DFT results

compound & symmetry & system & method & remark & result & experimental value \\
\hline
cubic Cr$_{4}$MoPt & F$\bar{4}$3m & manganese incorporated on the chromium sublattice (Mn$_{\mathrm{Cr}}$), 1 out of 16 & BEEF-vdW & - & substitutional energy -0.23 eV & - \\
trigonal BaO$_{6}$OsPb & P312 & neutral interstitial barium (Ba$_{\mathrm{i}}$), supercell size: 27 atoms & HSEsol & - & calculated largest energy gap near the Fermi level 0.901 eV; calculated HOMO-LUMO energy gap ΔE$_{HL}$ 0.901 eV; net spin magnetisation per cell 2 μB; largest local spin magnetic moment μ$_{spin}$ 0.537 μB & - \\
tetragonal InLaY$_{2}$ & I$\bar{4}$m2 & (100) surface plane, film thickness 4.8 Å & DFT (PBEsol) & - & average DOS within approximately ±0.2 eV of the Fermi level 1.800 states/eV per atom & - \\
rhombohedral BPt$_{6}$SbSr$_{2}$ & R$\bar{3}$m & phosphorus incorporated on the boron sublattice (P$_{\mathrm{B}}$), 1 out of 4 & HSE06 hybrid DFT & - & average DOS within approximately ±0.4 eV of the Fermi level 0.333 states/eV per atom & - \\
monoclinic GaNi$_{2}$P & P2$_{1}$/c & (001) surface plane, film thickness 7.8 Å & DFT-LDA & - & average DOS within approximately ±0.2 eV of the Fermi level 0.550 states/eV per atom & - \\
spinel cadmium indium selenide & Fd$\bar{3}$m & neutral cadmium-on-indium antisite (Cd$_{\mathrm{In}}$), 28-atom supercell, referenced to the pure elements & r2SCAN meta-GGA & - & E$_{form}$ 1.23 eV & - \\
tetragonal MoNb$_{3}$W$_{2}$ & P4mm & (110) surface plane, film thickness 6.8 Å & DFT (PBEsol) & - & average DOS within approximately ±0.2 eV of the Fermi level 1.113 states/eV per atom & - \\
tetragonal Sc$_{2}$Zn & I4/mmm & (100) surface plane, film thickness 9.8 Å & HISS & - & average DOS within approximately ±0.2 eV of the Fermi level 0.678 states/eV per atom & - \\
trigonal MgS$_{4}$Se$_{4}$Zn$_{7}$ & P3m1 & - & r2SCAN meta-GGA & - & cell parameter a 3.928 Å; unit cell dimension c 25.79 Å & - \\
tetragonal AlHf$_{2}$Ni$_{2}$Sb & I$\bar{4}$2d & (010) surface plane, film thickness 10.5 Å & r2SCAN meta-GGA & - & average nearest-neighbor distance 2.500 Å; z$_{max}$ − z$_{min}$ of the slab's atomic positions 8.881 Å; shortest interatomic distance d$_{min}$ 2.446 Å & - \\
orthorhombic Al$_{3}$Cu$_{2}$Hf$_{2}$NiSc & Amm2 & (010) surface plane, film thickness 22.3 Å & HSE06 hybrid DFT & doubtful: it includes the strain energy of another functional's geometry & E$_{surf}$ 2.21 J/m² & - \\
monoclinic HfS$_{4}$Sb & C2/m & - & rVV10 & without LO-TO splitting & highest optical phonon frequency at Γ 316 cm-1 & - \\
monoclinic AgCuGa$_{2}$V$_{4}$ & Pm & - & vdW-DF2 & - & formation energy per atom 0.06 eV/atom & - \\
Sc2FeAg & P4/mmm & (110) surface, 8.8 Å film & DFT (PBEsol) & doubtful & WF 3.84 eV & - \\
monoclinic Lu$_{2}$O$_{4}$Zn & C2/m & zirconium incorporated on the lutetium sublattice (Zr$_{\mathrm{Lu}}$) (site 2 of 2), 1 out of 8 & HSE06 hybrid DFT & - & calculated largest energy gap near the Fermi level 2.483 eV; calculated HOMO-LUMO energy gap ΔE$_{HL}$ 0.917 eV; net spin magnetisation per cell 1 μB; largest local spin magnetic moment μ$_{spin}$ 0.070 μB & - \\
tetragonal CuNiZr$_{4}$ & I422 & (100) surface plane, film thickness 6.5 Å & DFT-LDA & doubtful: it includes the strain energy of another functional's geometry & E$_{surf}$ 2.06 J/m² & - \\
KZrF5 & Immm & (001) surface, 9.1 Å film & HSE06 hybrid DFT & - & ionization energy 11.06 eV & - \\
tetragonal CaFSe$_{2}$Y & P4/nmm & (100) surface plane, film thickness 4.0 Å & r²SCAN+D3(BJ)-ATM & - & E$_{surf}$ 0.64 J/m² & - \\
orthorhombic B$_{2}$NbNi & Pnma & - & r²SCAN+rVV10 & - & volume 9.5 A^3/atom & - \\
rhombohedral Br$_{3}$GeIn & R$\bar{3}$ & (10$\bar{1}$0) surface plane, film thickness 8.4 Å & optB88-vdW & doubtful: it includes the strain energy of another functional's geometry & E$_{surf}$ 0.19 J/m² & - \\
Ta2W2S7Te & P1 & neutral Ta vacancy (4-fold site), 24-atom cell, from the pure elements & PET-OMat-S (machine-learned potential) & doubtful: it includes the strain energy of another functional's geometry & E$_{form}$ 4.44 eV & - \\
NaSr2O6I & Fm-3m & - & DFT-LDA & - & volume 12.8 A^3/atom & - \\
cubic Ba$_{2}$MnO$_{6}$U & Fm$\bar{3}$m & - & PBEsol+U & - & calculated HOMO-LUMO energy gap ΔE$_{HL}$ 2.216 eV & - \\
eulytite (bismuth orthosilicate) & - & rhenium incorporated on the bismuth sublattice (Re$_{\mathrm{Bi}}$), 1 out of 8 & HSE06 hybrid DFT & - & calculated largest energy gap near the Fermi level 2.034 eV; calculated HOMO-LUMO energy gap ΔE$_{HL}$ 2.034 eV; net spin magnetisation per cell 2 μB & undoped Bi4Si3O12 (I-43d): optical gap 4.35 eV (single crystal, transmission cut-off wavelength) \\
Ba2AuCu & Amm2 & (010) surface, 11.3 Å film & HSE06 hybrid DFT & - & WF 2.77 eV & - \\
tetragonal PdSc$_{2}$Si$_{2}$ & P4/mbm & (100) surface plane, film thickness 6.3 Å & DFT-LDA & - & calculated bandgap 0.00 eV & - \\
monoclinic Se$_{4}$V$_{3}$ & C2/m & - & r2SCAN meta-GGA & not the ground state; doubtful: it relaxed to a cell whose proportions differ from the given one's by over 8% & magnetization M 1.00 μB per atom & - \\
rhombohedral BiLuO$_{3}$ & R3c & (11$\bar{2}$0) surface plane, film thickness 8.8 Å & DFT (PBEsol) & - & electron affinity (EA) 3.26 eV & - \\
HfZr2 & P6/mmm & (10-10) surface, 17.1 Å film & r2SCAN meta-GGA & - & WF 3.19 eV & - \\
MgAu2Bi & P4/mmm & neutral Bi vacancy, 32-atom cell, from the pure elements & PET-MAD-S 1.6 (machine-learned potential) & - & E$_{form}$ 0.09 eV & - \\
tetragonal Ba$_{3}$Mg$_{2}$ & P4/mmm & (101) surface plane, film thickness 8.4 Å & r2SCAN meta-GGA & - & E$_{surf}$ 0.47 J/m² & - \\
monoclinic AlGaO$_{8}$Sb$_{2}$ & P2 & - & DFT (PBEsol) & - & electron effective mass 0.25 m0 & - \\